formula & space group & case & observed & method & remark & result \\
\hline
Ba2CuTe3 & P1 & - & - & r²SCAN & - & volume per atom 36.9 Å3/atom \\
monoclinic Sn$_5$Ge$_4$ & C2/m, no. 12 & - & - & r²SCAN & - & net magnetization 0.00 μB per atom \\
orthorhombic Cu$_3$FeO$_3$ & Pca2$_1$, no. 29 & - & - & r2SCAN+U & - & modulus of elasticity in shear 14 GPa; E 40 GPa \\
Zr2Cr3Si5 & P1 & - & - & r²SCAN & - & largest local moment 3.22 μ_B; magnetization 0.00 T; magnitude of the spin polarisation P at the Fermi energy 0.00 % \\
orthorhombic GaHf$_3$N$_5$ & Imm2, no. 44 & - & - & r²SCAN & - & heat of formation -1.52 eV/atom \\
orthorhombic CaV$_2$O$_6$ & Cmcm, no. 63 & - & CaV2O6 (C2/m): formation enthalpy = -2329 kJ/mol (298 K, Kubaschewski's thermochemical tables) & a learned potential, on a structure that the potential relaxed and DFT didn't & - & MLIP-relaxed volume (no DFT relaxation) 15.19 Å3/atom; MLIP formation energy (MLIP-relaxed structure, no DFT relaxation) -2.668 eV/atom; energy relative to competing phases from a machine-learning potential, on a geometry optimized with the potential but not with DFT 47 meV atom⁻¹ \\
monoclinic Sm$_2$O$_3$ & - & - & volume = 14.97 Å³/atom (diffraction) & r²SCAN & - & volume per atom 14.9 Å3/atom \\
tetragonal Pb$_2$TiO$_4$ & P4$_2$/mbc, no. 135 & - & - & HSE06 & - & calculated minimum direct band gap 2.69 eV \\
MgRu & C2 & - & - & r²SCAN & - & ρ 6.56 g/cc; E$_{compound}$ − E$_{competing}$ phases 55 meV atom⁻¹; cohesive energy (E$_{coh}$) 4.06 eV/atom; N(E$_F$) 0.55 per eV per atom \\
Hf2VN4 & P63/mmc & - & - & PET-OMat, harmonic, on a structure that the potential relaxed and DFT didn't & - & wavenumber of the lowest-lying q = 0 optical phonon computed with an ML potential (negative for an unstable mode) 50 cm⁻¹; highest Γ-point phonon frequency without LO-TO splitting (machine-learning potential) 704 cm⁻¹; lowest cell-doubling zone-boundary phonon frequency (MLIP, imaginary modes shown as negative) 30 cm⁻¹; frequency of the most unstable phonon mode with a machine-learned interatomic potential (negative, or 0 if all modes are stable) 0 cm⁻¹; highest phonon wavenumber calculated with a machine-learning force field 704 cm⁻¹; average phonon frequency from a machine-learning interatomic potential 354 cm⁻¹ \\
monoclinic CaLaCoRuO$_6$ & P2$_1$, no. 4 & - & - & r2SCAN+U & - & net magnetization 0.00 μB per atom \\
cubic Sr$_4$Bi$_6$O$_{19}$(110) slab & I23, no. 197 & - & - & r2SCAN+rVV10 & - & surface formation energy 1.01 J/m^2 \\
tetragonal ZrMnAu$_2$ & P4/mmm, no. 123 & - & - & r²SCAN & - & heat of formation -0.46 eV/atom \\
monoclinic PtGaTaTe$_5$ & P2$_1$/m, no. 11 & no spin & - & r2SCAN+rVV10 & - & ρ 8.25 g/cc; cohesive energy (E$_{coh}$) 4.10 eV/atom; N(E$_F$) 0.176 per eV per atom \\
hexagonal LaAl$_3$Te$_6$ & P$\bar{6}$2m, no. 189 & - & - & r2SCAN+rVV10 & - & net magnetization 0.00 μB per atom \\
Sr2FeH6 & Fm-3m & - & - & HSE06 & - & calculated minimum direct band gap 3.78 eV \\
tetragonal SrTiCu & P4/nmm, no. 129 & - & - & r²SCAN & - & volume per atom 28.1 Å3/atom \\
multilayer Ti$_3$C$_2$ MXene & - & - & - & r2SCAN+DMFT at 600 K with a fixed double counting, paramagnetic & - & DMFT-calculated electronic gap of the paramagnet 0.0 eV; effective mass enhancement from dynamical mean-field theory 1.12; DMFT electronic specific heat coefficient per formula unit 3.5 mJ/(mol K²); maximum root-mean-square z component of the instantaneous local moment in DMFT 1.53 μ_B; largest PM-state long-lived site magnetic moment along one axis calculated with DMFT 0.07 μ_B \\
monoclinic TiRuS$_3$ & P2$_1$/c, no. 14 & - & - & r2SCAN+rVV10 & - & volume per atom 16.6 Å3/atom \\
trigonal InGeSb & P3, no. 143 & - & - & r2SCAN+rVV10 & - & volume per atom 30.5 Å3/atom \\
MnTiO3 & R3c & (01-15) surface & - & r2SCAN+U & - & surface formation energy 1.26 J/m^2 \\
orthorhombic Ta$_2$Ni$_4$Ir$_3$Se & Cmmm, no. 65 & - & - & r2SCAN+rVV10 & the magnetic order is undecided & largest local moment 0.06 μ_B; magnetization 0.02 T; magnitude of the spin polarisation P at the Fermi energy 2 %; min(E$_{non}$-FM) − E$_{FM}$ 0.0 meV per magnetic atom \\
orthorhombic Ti$_4$Cr$_2$AlSn & Pmmm, no. 47 & - & - & r²SCAN & - & heat of formation -0.19 eV/atom \\
cubic SrRu$_4$O$_{12}$ & Im$\bar{3}$, no. 204 & double counting: following, bands: pbesol, kelvin: 600 & - & PBEsol+DMFT at 600 K, paramagnetic & - & DMFT-calculated electronic gap of the paramagnet 0.0 eV; effective mass enhancement from dynamical mean-field theory 1.48; DMFT electronic specific heat coefficient per formula unit 62.2 mJ/(mol K²); largest PM-state long-lived site magnetic moment along one axis calculated with DMFT 0.65 μ_B; maximum root-mean-square z component of the instantaneous local moment in DMFT 1.80 μ_B \\
cubic Mo$_2$N(111) slab & Fd$\bar{3}$m, no. 227 & - & - & r²SCAN & - & surface formation energy 2.31 J/m^2 \\
monoclinic PdCu$_2$Sb$_2$ & C2/m, no. 12 & - & - & r2SCAN+rVV10 & - & volume per atom 18.6 Å3/atom \\
orthorhombic FeP$_3$N$_6$ & Pna2$_1$, no. 33 & - & - & r2SCAN+rVV10 & - & heat of formation -0.43 eV/atom \\
MgMn2MoO6 & R3 & - & - & r2SCAN+U & - & largest local moment 4.14 μ_B; magnetization 0.00 T; min(E$_{non}$-FM) − E$_{FM}$ -14 meV per magnetic atom \\
rhombohedral Er$_2$Mn$_3$Ru$_4$B$_6$ & R$\bar{3}$m, no. 166 & - & - & r2SCAN, by a search for non-collinear orders & 4f moments left out & net magnetic moment (non-collinear calculation) 3.70 μB per formula unit \\
orthorhombic Sc$_6$MnNi & Amm2, no. 38 & - & - & r²SCAN & - & largest local moment 3.73 μ_B; magnetization 0.00 T; magnitude of the spin polarisation P at the Fermi energy 0.00 %; min(E$_{non}$-FM) − E$_{FM}$ -16 meV per magnetic atom \\
orthorhombic TiAl & Pmma, no. 51 & - & TiAl (P4/mmm): formation enthalpy = -75 kJ/mol, or -0.389 eV/atom (298 K) & r²SCAN & - & heat of formation -0.42 eV/atom \\
Ge2ON2 & C2/m & - & - & r²SCAN & - & ρ 6.13 g/cc; E$_{compound}$ − E$_{competing}$ phases 112 meV atom⁻¹; cohesive energy (E$_{coh}$) 4.58 eV/atom \\